Simulation summary

We ran DFT (PBE) on a sheet of In2Se3 and found that its ⟨dNN⟩ is 2.737 Å, its distance between the outermost atomic planes is 6.457 Å, its lattice constant a is 4.007 Å and its ⟨d⟩ from the In site to its 6 NNs is 2.830 Å. When Mo6PtAl (Pm-3, cubic) (+0.8% biaxial strain in the (110) plane) is calculated with DFT (PBEsol), the ρ is 10.87 g/cc, the ⟨dNN⟩ is 2.518 Å, the shortest Al–neighbor distance in the first coordination shell is 2.743 Å, the longest Al–X distance (X = first-shell neighbor) is 2.772 Å and the strain component in the direction normal to (110) is -0.667 %. We ran r2SCAN meta-GGA on Sb2RuFeO6 (C2/m) (at 20 GPa) (remark: doubtful) and found that its magnetic moment is 0.3 Bohr magnetons per atom. When BiP (R3m, rhombohedral) is calculated with DFT (PBE), the lowest optical phonon frequency at Γ (imaginary shown as negative) is 145.4 cm^-1. When PtPdNi2Si4 (Pm, monoclinic) (-2% biaxial strain in the (001) plane) is calculated with MACE-MPA-0 (machine-learned potential), the mean atomic volume is 13 Å³ per atom. When AuSbO2 (R-3m) is calculated with revPBE (remark: doubtful: it includes the strain energy of another functional's geometry), the E_f is -0.2 eV per atom. We ran DFT (PBEsol) on K4SnO4 (P-1) (-1.5% biaxial strain in the (001) plane, other dimensions held) and found that its ⟨dNN⟩ is 2.268 Å, its shortest Sn–neighbor distance in the first coordination shell is 1.966 Å and its longest Sn–X distance (X = first-shell neighbor) is 1.986 Å. We ran DFT-LDA on Nb2Ti3W3N8 (P3m1, trigonal) and found that its density of states within about 0.4 eV of the Fermi energy is 0.354 states/eV per atom. When SnMoTe4 (P2/m, monoclinic) is calculated with r2SCAN+rVV10, the ρ is 6.915 g/cc, the ⟨dNN⟩ is 2.763 Å, the lattice constant a is 6.246 Å, the unit-cell parameter b is 3.725 Å, the unit-cell edge length c is 7.509 Å and the β (conventional cell) is 94.71 °. We ran DFT (PBEsol) on MnFe2Pd4Ni5 (Pmm2, orthorhombic) (+2% biaxial strain in the (001) plane) and found that its lattice constant a is 3.706 Å, its unit-cell parameter b is 3.744 Å, its unit-cell edge length c is 10.80 Å, its ρ is 9.818 g/cc, its ⟨dNN⟩ is 2.559 Å and its shortest Ni–neighbor distance in the first coordination shell is 2.519 Å. We ran DFT-LDA on Cu and found that its DOS at the Fermi level is 0.290 states/eV per atom and its ⟨vF⟩ is 11.11 10⁵ m/s. We ran DFT (PBE) on TaNb3N4 (Pmm2, orthorhombic) and found that its lattice constant a is 2.980 Å, its unit-cell parameter b is 5.580 Å, its unit-cell edge length c is 5.161 Å, its ρ is 9.979 g/cc, its ⟨dNN⟩ is 2.209 Å and its shortest Nb–neighbor distance in the first coordination shell is 2.210 Å. When Ti2RhAl3 (Pmm2, orthorhombic) is calculated with MACE-MPA-0 (machine-learned potential), the lowest optical phonon frequency at Γ (imaginary shown as negative) is 69.36 cm^-1. We ran r2SCAN meta-GGA on Hf3ZrC2N2 (I4/mmm, tetragonal) (-2.25% biaxial strain in the (001) plane) (remark: doubtful) and found that its strain energy Es is 26.73 meV per atom. We ran DFT (PBE) on GeSc2Te4 (Cmme) and found that its E_f is -0.8 eV per atom. When beta-Y2Si2O7 (C2/m) (+0.75% biaxial strain in the (100) plane) is calculated with DFT (PBEsol), the strain energy Es is 0.717 meV per atom and the average in-plane stress (tensile positive) is 1.403 GPa. As measured, HfSiO4 (amorphous) has a band gap of 6.0 eV. We ran HSE06@PBE on HfSiO4 (Fmmm, orthorhombic) and found that its calculated VBM–CBM gap is 5.9 eV. We ran DFT (PBE) on Hf2ZrMoN4 (P3m1, trigonal) and found that its density of states within about 0.4 eV of the Fermi energy is 0.399 states/eV per atom. When MgZnSn2O6 (R3) is calculated with SevenNet-l3i5 (machine-learned potential), the mean atomic volume is 12 Å³ per atom. When AgAu4Pd (P-6m2, hexagonal) (at 12 GPa) is calculated with DFT (PBEsol), the density of states within about 0.2 eV of the Fermi energy is 0.325 states/eV per atom. When GaAl3P2As2 (Pm, monoclinic) is calculated with PET-OMAD-S (machine-learned potential), the mean atomic volume is 22 Å³ per atom. We ran PBE+D3(BJ) on VWSSe3 (P3m1, trigonal) (+3% biaxial strain in the (0001) plane, other dimensions held) and found that its magnetic moment is 0.2 Bohr magnetons per atom. We ran DFT (PBEsol) on La3Sb5O12 (I-43m) and found that its E_f is -2.2 eV per atom. Measurements on ZnCr2S4 (Fd-3m) find a volume of 17.72 Å³/atom (diffraction). When spinel ZnCr2S4 (Fd-3m) is calculated with DFT (PBE), the mean atomic volume is 18 Å³ per atom.